Computed values

monoclinic MgCuO₂ (Cm, monoclinic) was studied in SevenNet-l3i5 (machine-learned potential), where its cell volume per atom equals 11.9 Å^3/atom.
orthorhombic BaSrZr₂O₆ (Amm2, orthorhombic) was studied in r2SCAN, where its CBM effective mass equals 0.52 m_e.
trigonal AlBP₂ (P3̄m1, trigonal) was studied in r2SCAN, where its density of states N(E) averaged over approximately E_F ± 0.2 eV equals 0.299 states/eV per atom.
Within r2SCAN, rhombohedral RuCoNi₂Al₄ (R3̄m, rhombohedral) (+1.6% (0001) biaxial strain) is found to have a net magnetic moment μ of 0.21 μ_B/atom.
Within GLLB-SC, Zn2SnGeO6 (R3) (+1.5% biaxial strain in the (0001) plane) is found to have a CBM effective mass of 0.25 m_e.
Within CHGNet 0.3.0 (machine-learned potential), hexagonal CoSe (P6₃/mmc, hexagonal) (uniaxially strained by +1.5% along [0001]) (remark: doubtful: it relaxed to a cell whose proportions differ from the given one's by over 8%) is found to have a strain-induced change in total energy of 1.151 meV atom⁻¹ and a uniaxial stress (+ tensile, − compressive) of 1.255 GPa.
trigonal MgSiN₂ (P3m1, trigonal) was studied in PBE, where its Hill shear modulus equals 81.67 GPa, its isotropic Young's modulus in the Voigt–Reuss–Hill (VRH) scheme equals 207.0 GPa, its elastic constant C11 equals 284.5 GPa, its elastic constant C12 equals 102.4 GPa and its elastic constant C13 equals 63.24 GPa. In the lab, MgSiN2 (Pna21) shows a shear modulus of 113 GPa (powder) and a Young's modulus of 281 GPa (ceramic).
Sr3LaFeO6 (R-3c) was studied in PBE+U, where its net magnetic moment μ equals 0.00 μ_B/atom.
Within r2SCAN, tetragonal Sr₂MgWO₆ (uniaxially strained by +1% along [001]) is found to have a strain-induced change in total energy of 0.660 meV atom⁻¹ and a uniaxial stress (+ tensile, − compressive) of 1.898 GPa.
Within PBEsol, trigonal TiTaNbC₃ (P3̄m1, trigonal) (P3̄m1 chemical order, 0% hetero-pairs) is found to have a density of states N(E) averaged over approximately E_F ± 0.4 eV of 0.307 states/eV per atom and a relative energy vs. P3m1 ordering of 10.53 meV atom⁻¹.
Within PET-OMat-S (machine-learned potential), L12 NiAu₃ (Pm3̄m, cubic) is found to have a longitudinal wave velocity of the polycrystalline aggregate of 3.290 km s⁻¹, a v_t (polycrystal) of 1.226 km s⁻¹ and a Debye temperature from elastic wave velocities of 163.9 K.
Within PBEsol, a nanosheet of WSeTe (in-plane ε_xx = ε_yy = +2.4%) (remark: without LO-TO splitting) is found to have a highest optical phonon frequency at Γ of 277 cm⁻¹.
Within HSE06@PBE, BaZrO3 (I4/mcm) (-0.5% uniaxial strain along [001]) is found to have a calculated E_g of 5.11 eV. Experimentally, unstrained BaZrO3 (cubic perovskite, Pm-3m) has a band gap of 5.33 eV.
Within PBE, rhombohedral ZrSn₃S₈ (R3̄m, rhombohedral) is found to have a calculated smallest direct gap of 0.737 eV.
zinc-blende SiC (uniaxially strained by +1.5% along [110]) was studied in PBE, where its cell volume per atom equals 10.7 Å^3/atom. In the lab, unstrained SiC (F-43m) shows a volume of 10.35 Å³/atom (diffraction).
WMoN2 (Imm2) (-1.6% biaxial strain in the (010) plane) was studied in r2SCAN, where its a-axis lattice constant equals 2.806 Å, its lattice parameter b equals 11.56 Å, its lattice parameter c equals 4.872 Å, its D_calc equals 12.93 g cm⁻³, its average nearest-neighbor distance equals 2.166 Å and its shortest Mo nearest-neighbour distance equals 2.176 Å.
A nanosheet of SnGeS₄ was studied in PBE, where its electron affinity χ equals 5.44 eV.
cubic Rb₃Bi (uniaxially strained by -0.8% along [110]) was studied in r2SCAN, where its D_calc equals 4.249 g cm⁻³, its average nearest-neighbor distance equals 3.888 Å, its shortest Rb nearest-neighbour distance equals 3.888 Å, its longest Rb bond length in the first coordination shell equals 3.902 Å and its ⟨ε_⊥⟩ equals 0.239 %. Experiment gives unstrained Rb3Bi (cubic, Fm-3m) a density of 4.27 g/cm³ (X-ray density).
Within PBE, orthorhombic CoAgCu₃ (Imm2, orthorhombic) (uniaxially strained by -1.5% along [010]) is found to have a longest Ag bond length in the first coordination shell of 2.760 Å and a ⟨ε_⊥⟩ of 0.703 %.
Within PBEsol, hexagonal MgMn₆Sn₆ (P6/mmm, hexagonal) (+2% (0001) biaxial strain) is found to have a strain perpendicular to the (0001) plane of -0.974 %.
Within PBEsol, rhombohedral Hg₄ZnSe₅ (R3m, rhombohedral) (uniaxial ε_[0001] = +2%, ε_⊥ = 0) is found to have an average nearest-neighbor distance of 2.613 Å, a shortest Zn nearest-neighbour distance of 2.462 Å and a longest Zn bond length in the first coordination shell of 2.563 Å.
hexagonal TaMoS₄ (P6̄m2, hexagonal) (+3% (0001) biaxial strain) was studied in PBE+D3(BJ), where its cell volume per atom equals 19.0 Å^3/atom.
Within PBE, rhombohedral SnP₃ (R3̄m, rhombohedral) (uniaxial ε_[0001] = +4.5%, ε_⊥ = 0) is found to have a density of states N(E) averaged over approximately E_F ± 0.2 eV of 0.236 states/eV per atom, a strain-induced change in total energy of 5.553 meV atom⁻¹ and a uniaxial stress (+ tensile, − compressive) of 1.623 GPa.
Within PBE+D3(BJ), trigonal ZrSnSSe₃ (P3m1, trigonal) is found to have a cell volume per atom of 24.4 Å^3/atom.
Within SevenNet-l3i5 (machine-learned potential), tetragonal Mn₆SnGe (P4/mmm, tetragonal) (remark: not the ground state) is found to have an E_form of 0.03 eV per atom.
orthorhombic ZrTi₂Si₂Ge (Cmmm, orthorhombic) (at a pressure of 15 GPa) was studied in MACE-MPA-0 (machine-learned potential), where its cell volume per atom equals 14.5 Å^3/atom.
Cu2AlGaS4 (I-4) was studied in PBE+D3(BJ), where its CBM effective mass equals 0.18 m_e.
rhombohedral K₂ClBr (R3̄m, rhombohedral) was studied in PBEsol, where its cell volume per atom equals 32.8 Å^3/atom.
Within PBE, hexagonal NbCu₂ (P6₄22, hexagonal) is found to have a density of states N(E) averaged over approximately E_F ± 0.2 eV of 0.677 states/eV per atom.
Within PBE, tetragonal Nb₂PtCu (P4/mmm, tetragonal) is found to have a cell volume per atom of 16.2 Å^3/atom.
Within PBE+D3(BJ), monoclinic CdAsTe₃ (C2/m, monoclinic) (-1% (001) biaxial strain) is found to have an a-axis lattice constant of 6.941 Å, a lattice parameter b of 12.07 Å, a lattice parameter c of 7.575 Å, a D_calc of 6.255 g cm⁻³, an average nearest-neighbor distance of 2.647 Å and a shortest As nearest-neighbour distance of 2.538 Å.
hexagonal PF₅ (P6₃/mmc, hexagonal) (fixed AsF₅ cell) was studied in r2SCAN, where its CBM effective mass equals 0.70 m_e.